Simulation summary

* Cu₂CdSiTe₂S₂ (C2, No. 5), neutral Te vacancy (V_Te), Te-rich: r2SCAN formation energy 2.1 eV
* MoMn3Ni12 (Im-3m): r2SCAN formation energy -0.1 eV/atom
* Cu₆SnGe (Pmm2, No. 25): r2SCAN shear modulus 47 GPa, Young's modulus 126 GPa
* CaNi₂Ge₂ (I4/mmm, No. 139): r2SCAN shear modulus 45 GPa, Young's modulus 117 GPa
* Tl₂SnCl₄F₂ (C2/m, No. 12): HSE06+D3 calculated least direct gap 4.96 eV, calculated band gap with spin-orbit coupling 4.77 eV, density 4.79 g/cm³, energy above competing phases 26 meV/atom
* Ti₁₅TaO₃₂ (P-4m2, No. 115): r2SCANh volume 11 Å³/atom
* Ag₂HgSnTe₄ (I-4, No. 82), (100) facet: the study of adsorption in HSE06+D4 (starting from r2SCAN+rVV10's structures) adsorption energy of CO by HSE06+D4 -0.46 eV
* RhSbAs (P2₁/c, No. 14): r2SCAN calculated band gap 0.4 eV [expt.: band gap = 0.4 eV (ceramic, 300 to 500 K, approximate thermal gap, sintered sample, resistivity vs temperature)]
* KSb₂Se₄ (P-1, No. 2): r2SCAN+rVV10 calculated band gap 1.2 eV
* DyGa (Cmcm): r2SCAN+rVV10 (remark: 4f moments left out) largest atomic moment 0.09 μB, magnetisation 0.06 T, size of the spin polarisation at Fermi level 37 %, lead of parallel spins over the best other order 9 meV per magnetic atom [expt.: ordered moment = 9.8 μB (for Dy, give or take 0.2, at 3 K, by neutron diffraction)]
* MnBe15Sn16P32 (P-4): r2SCAN (remark: the magnetic order is undecided) largest atomic moment 3.92 μB, magnetisation 0.05 T
* β-GeS₂, (001) facet: r2SCAN+rVV10 surface energy 0.1 J/m2
* Sr₃MgZr₄(AsO₄)₈ (Cm, No. 8): r2SCANh density 4.21 g/cm³, energy above competing phases 39 meV/atom
* CuN3 (I41/amd): r2SCAN+rVV10 formation energy 0.6 eV/atom [expt.: formation enthalpy = 281 kJ/mol, or 0.728 eV per atom]
* FeB2O4 (P-1): r2SCAN+U shear modulus 88 GPa, Young's modulus 226 GPa
* Ca₃Ni₃Ga₈ (Immm, No. 71): r2SCAN magnetic moment 0.0 μB/atom